Simulation summary

* PdSbTe (001) surface in P2$_{1}$3, slab thickness = 13.3 Å: r²SCAN electronic density of states near the Fermi level (within about 0.2 eV) 0.408 states/eV per atom
* rutile-type iridium oxide (001) surface, slab thickness = 8.0 Å: rVV10 electronic density of states near the Fermi level (within about 0.2 eV) 0.887 states/eV per atom
* Fe2SeTe in Pmmn, (100) surface, 5.8 Å film: GGA-PBEsol electronic density of states near the Fermi level (within about 0.2 eV) 0.998 states/eV per atom, maximum site-projected spin moment 1.568 μB
* MnP-type ruthenium arsenide (001) surface, slab thickness = 12.7 Å: DFT-LDA electronic density of states near the Fermi level (within about 0.2 eV) 0.764 states/eV per atom
* tantalum tungsten sulfide Ta$_{2}$WS$_{6}$ in Cm, two-dimensional (2D) nanosheet, 1-layer slab: GGA-PBEsol electronic density of states near the Fermi level (within about 0.2 eV) 0.527 states/eV per atom
* ordered PtGe$_{0.5}$Si$_{0.5}$ in Pmn2$_{1}$: DFT-LDA electronic density of states near the Fermi level (within about 0.2 eV) 0.243 states/eV per atom
* palladium nickel germanide PdNiGe$_{2}$ in P2$_{1}$/m, (010) surface plane, slab thickness = 5.3 Å: GGA-PBE electronic density of states near the Fermi level (within about 0.2 eV) 0.441 states/eV per atom
* Ni$_{3}$IrGe$_{2}$Si$_{2}$ (100) surface in I4mm, slab thickness = 6.9 Å: GGA-PBE electronic density of states near the Fermi level (within about 0.2 eV) 0.508 states/eV per atom
* IrPtAl2 in P4/mmm, (110) surface, 8.2 Å film: GGA-PBE electronic density of states near the Fermi level (within about 0.2 eV) 0.509 states/eV per atom
* HfV3 in Cmmm, (010) surface, 9.2 Å film: GGA-PBE electronic density of states near the Fermi level (within about 0.2 eV) 1.591 states/eV per atom
* L12-ordered Fe$_{3}$Pt: DFT-LDA electronic density of states near the Fermi level (within about 0.2 eV) 1.428 states/eV per atom, spin polarization near the Fermi level -6.85 %, maximum site-projected spin moment 2.329 μB; vs expt.: ordered moment 2.7 μB (for Fe)
* Cu3Al2 in C2/m, (001) surface, 12.7 Å film: PBE+D3(BJ) electronic density of states near the Fermi level (within about 0.2 eV) 0.298 states/eV per atom
* S-phase MgCuAl$_{2}$ (010) surface, slab thickness = 9.2 Å: GGA-PBEsol (remark: doubtful) electronic density of states near the Fermi level (within about 0.2 eV) 0.409 states/eV per atom
* Ge$_{5}$C$_{3}$ in Cm: rev-vdW-DF2 electronic density of states near the Fermi level (within about 0.2 eV) 0.120 states/eV per atom
* ThNiIn intermetallic in P-62m, (10-10) surface plane, slab thickness = 12.5 Å: r²SCAN+rVV10 electronic density of states near the Fermi level (within about 0.2 eV) 0.675 states/eV per atom
* tungsten titanium oxide WTiO$_{4}$ in I-4m2, (100) surface plane, slab thickness = 5.9 Å: DFT-LDA electronic density of states near the Fermi level (within about 0.2 eV) 0.397 states/eV per atom